First-principles data

PuTe₂ (P4/nmm), neutral vacant plutonium site (Va(Pu)), 24-atom cell, Te-rich by r2SCAN (remark: doubtful: the cell isn't fully relaxed) → formation energy 0.35 eV
Ca₄Zn₂Al (R3̄m) by rMS-RPBEl (remark: doubtful: it includes the strain energy of another functional's geometry) → formation energy -0.09 eV per atom
InGa₄AlSb₆ (P2), neutral vacant antimony site (Va(Sb)) (next to 1 Al, 2 Ga and 1 In), 24-atom cell, from the pure elements by PET-OMAD-S (machine-learned potential) → formation energy 2.45 eV
TiBr₂ (C2/m), neutral titanium interstitial (Tiᵢ), 36-atom cell by HSE06+D3(BJ) → net spin moment of the cell 4 μB, largest spin moment on one atom 1.621 μB
Cr3PtN (Pm-3m) by PBEsol (remark: not the ground state; doubtful) → lattice constant a 3.788 Å [measured: a = 3.879 Å (experimental column of Table 9.1)]
Ba₄AuAg₂ (C2/m), (110) face, 13.8 Å film by r2SCAN+SOC (remark: doubtful: it includes the strain energy of another functional's geometry) → surface energy 0.51 J/m²
Ti4W (P21/m) by r2SCAN → formation energy 0.05 eV per atom
Ga₂B₄As₃Sb₃ (P3m1), neutral vacant antimony site (Va(Sb)) (site 3 of 3), 36-atom cell by SCAN+rVV10 (remark: doubtful) → net spin moment of the cell 0.062 μB, largest spin moment on one atom 0.029 μB
CoPt₄ (I4/m), (110) face, 12.9 Å film by PBEsol → density of states within about 0.2 eV of the Fermi level 1.513 states/eV per atom, spin polarisation near the Fermi level -21.71 %, largest spin moment on one atom 2.012 μB
MgHfO₃ (R3̄) by WC (remark: doubtful) → hole mass (harmonic mean over directions) 2.074 m_e
MgZr₅ScSn (Amm2) by r2SCAN → bulk modulus 88 GPa
MgZnO2 (Pna21), (100) surface, 11.3 Å film by r2SCAN → computed band gap 2.44 eV [measured: MgZnO2 (alloy, P63mc): band gap 4.5 eV (film)]
NdCo₂As₂ (I4/mmm), (101) face, 3.7 Å film by PBEsol → computed band gap 0.00 eV
AgCuNiSn (Ama2), (010) face, 13.4 Å film by vdW-DF-cx → work function 4.53 eV
ordered GeS₀.₅Se₀.₅, neutral germanium on the selenium site (Ge(Se)) in a sheet, 32-atom cell, from the pure elements by PET-OMAD-S (machine-learned potential) → formation energy 1.85 eV
VRuCoNi (Pmmm), substitutional silver on the ruthenium site (Ag(Ru)), 25% Ag by r2SCAN (remark: doubtful) → density of states within about 0.4 eV of the Fermi level 0.637 states/eV per atom, spin polarisation near the Fermi level -50.13 %, net spin moment of the cell 4.115 μB, largest spin moment on one atom 1.619 μB
orthorhombic YFeO₃ (Pnma), (100) face, 11.1 Å film by HSE06 (remark: doubtful: the run may have ended in a false, metastable or unconverged electronic or spin state) → computed band gap 1.42 eV [measured: YFeO3 (Pnma): band gap 2.58 eV (indirect, n-type)]
Cd₂SiO₄ (Fddd), (001) face, 14.8 Å film by HSE06 → mean distance to the nearest neighbour 1.802 Å, distance between the film's outermost nuclei 13.44 Å, shortest distance between two atoms 1.635 Å
VTeSe4 (C2/m), sheet, 1 layer by HSEsol → ionization potential 5.81 eV
Ga₂Te₅ (I4/m) by SCAN+rVV10 → computed widest gap near the Fermi level 1.176 eV, computed gap between filled and empty levels 1.176 eV [measured: Ga2Te5 (I4/m): smallest direct gap 1.36 eV (film, optical absorption corrected for scattering)]
PtPd₃Ga₄ (R3), substitutional cobalt on the palladium site (Co(Pd)), 1 in 12 by HSEsol → density of states within about 0.4 eV of the Fermi level 0.275 states/eV per atom
Ba₃Rh₇B₂ (C2/m), neutral vacant rhodium site (Va(Rh)) (6-fold site), 36-atom cell, from the pure elements by HSE06 (remark: doubtful: it includes the strain energy of another functional's geometry) → formation energy 1.48 eV
NiSiP2 (P3m1), (11-20) surface, 5.2 Å film by LDA → density of states within about 0.2 eV of the Fermi level 0.361 states/eV per atom
ordered Ga₀.₅Al₀.₅Sb (I4̄2d) by BLYP → mean electron effective mass 0.04 electron masses
La2Zn5Sn (P21/m), Y substituting for La (15-fold site), 1 in 8 by r2SCAN → lattice constant a 4.506 Å, lattice constant b 9.083 Å, lattice constant c 8.623 Å, mean distance from the doped site to its 15 nearest neighbours 3.205 Å, change in volume per atom -1.352 %
BaCo₂N₂ (I4/mcm), (101) face, 10.0 Å film by r2SCAN → work function 3.25 eV
Li₂BiSbTe₄ (P2/m), neutral antimony on the tellurium site (Sb(Te)) (next to 2 Bi, 3 Li and 1 Sb), 32-atom cell by r2SCAN → mean outward shift of the defect site's first shell of neighbours 0.004 Å, largest shift of a host atom 0.181 Å
SrCuP (P6̄m2), (112̄0) face, 6.1 Å film by PET-OMat-S (machine-learned potential) → surface energy 0.89 J/m²
BaNiIrAs₂ (F222) by SOGGA → density of states within about 0.4 eV of the Fermi level 0.758 states/eV per atom
ScNiC₂ (P4/nmm), (100) face, 10.0 Å film by r2SCAN+rVV10 → density of states within about 0.2 eV of the Fermi level 0.456 states/eV per atom
PdNi₂ (Immm) by PBEsol → lattice constant a 2.609 Å, lattice constant b 3.518 Å, lattice constant c 7.776 Å
Pt₅PbSi (P4/mmm), neutral lead interstitial (Pbᵢ), 28-atom cell, from the pure elements by PET-MAD-S 1.6 (machine-learned potential) → formation energy 3.22 eV